First-principles data

tetragonal AlTa4Si (I422) was studied in GGA-PBEsol, where its ρ(300 K) equals 40.2 μΩ-cm.

Within rigid-ion Morse (force field), orthorhombic Mg2BaO3 (Immm) (-0.8% (100) biaxial strain) is found to have an E_strain of 0.606 meV atom⁻¹ and an average in-plane stress (tensile positive) of -0.895 GPa.

Ca4GeS5 (I4) (on the lattice of Ca4GeSe5) was studied in HSE, where its computed electronic band gap equals 3.50 eV.

monoclinic Si5C4Ge (Cm) was studied in GGA-PBEsol, where its E_form equals 0.00 eV atom⁻¹.

Heusler MnCo2Sb (Fm-3m) (pressure: 6 GPa) was studied in r²SCAN (remark: without LO-TO splitting), where its top zone-centre optical mode equals 256 cm^-1.

tetragonal In2WTi5 (I4/mmm) was studied in r²SCAN, where its E_form equals -0.19 eV atom⁻¹.

orthorhombic Cu5Ag (Pmmm) was studied in WC, where its average DOS within approximately ±0.2 eV of the Fermi level equals 0.284 states/eV per atom.

Within LDA, trigonal Al3WTi2 (P-3m1) is found to have an average DOS within approximately ±0.2 eV of the Fermi level of 0.342 states/eV per atom.

cubic SnTaTi2 (Fm-3m) was studied in r²SCAN, where its E_form equals -0.22 eV atom⁻¹.

Within PET-OMAD-S (machine-learned potential), In2Ga5N6Sb (R3m) is found to have a V/N of 14.5 Å³/atom.

Within GGA-PBEsol, trigonal AlYO3 (P3m1) is found to have a C13 of 63.40 GPa, a C33 of 75.20 GPa, a C44 of 55.09 GPa, a ν (Hill average) of 0.335, a longitudinal sound velocity v_l (polycrystalline) of 5.692 km/s and a transverse wave speed c_T in a polycrystalline solid of 2.837 km/s. Measurements on AlYO3 (perovskite structure, Pnma) find a longitudinal speed of sound of 8.12 km/s (polycrystal) and a transverse speed of sound of 4.57 km/s (polycrystal).

Within GGA-PBEsol, orthorhombic Ga6As5Sb (Pmm2) (remark: without LO-TO splitting) is found to have a top zone-centre optical mode of 264 cm^-1.

BeCd4STe4 (Imm2) was studied in r²SCAN, where its E_form equals -0.54 eV atom⁻¹.

CuAu-ordered InCuSe2 (-3% (001) biaxial strain) was studied in rSCAN, where its V/N equals 24.0 Å³/atom. Experiment gives unstrained InCuSe2 (I-42d) a volume of 24.30 Å³/atom (293 K, diffraction).

SrLi2 (P6/mmm) was studied in GGA-PBEsol, where its E_form equals 0.05 eV atom⁻¹.

Within LDA, rhombohedral AlRbC2O6 (R-3) is found to have a V/N of 11.6 Å³/atom.